Calculated properties

epsilon-Ti2N (P42/mnm), +1.5% uniaxial strain along [100]; GFN1-xTB (tight binding); average volume per atom 12.1 Å³ per atom; vs experiment: unstrained Ti2N (P42/mnm): volume = 12.37 Å³/atom (diffraction)
rock-salt YSb (Fm-3m); WC; density of states N(E) averaged over approximately E_F ± 0.2 eV 0.146 states/eV per atom; intraband plasma frequency ω_p (isotropic average) 2.513 eV; direction-averaged resistivity scaling figure of merit (ρ_0λ) 55.86 10⁻¹⁶ Ω m²